[HSE06 hybrid DFT] sodium aluminum selenide NaAlSe2 (space group #15), biaxial ε_∥ = +1.6%, (001) plane: computed smallest direct gap = 3.599 eV
[evGW0@r²SCAN] Rb2TlI3 (space group Immm), +0.75% biaxial strain in the (001) plane: computed smallest direct gap = 5.711 eV
[WC] wurtzite boron nitride, +1.2% [1-100] uniaxial strain: computed smallest direct gap = 8.051 eV [expt.: BN (hexagonal layered, P63/mmc): smallest direct gap = 6.36 eV (film, 300 K, photocurrent excitation spectroscopy)]
[DFT (PBEsol)] Cs4TlI4Cl (space group #79), -1.6% [100] uniaxial strain: computed smallest direct gap = 3.724 eV
[HSEsol] Sn2S3Te (space group #6): computed smallest direct gap = 0.586 eV
[evGW@r²SCAN] CdZn3S2Se2 (space group #160), lattice fixed to that of MgZn3S2Se2: computed smallest direct gap = 2.304 eV
[LDA (VWN)] magnesium zinc telluride MgZnTe2 (space group #115), +1.5% equibiaxial strain in (100), other strain components zero: computed smallest direct gap = 1.210 eV
[GW (G0W0 from HSE06)] Al5PAs4 (space group #82): computed smallest direct gap = 2.755 eV